Tb2InGe2 in P4/mbm / r²SCAN / mean atomic volume 22.8 Å^3/atom; vs measured: volume 22.50 Å³/atom (120 K, diffraction)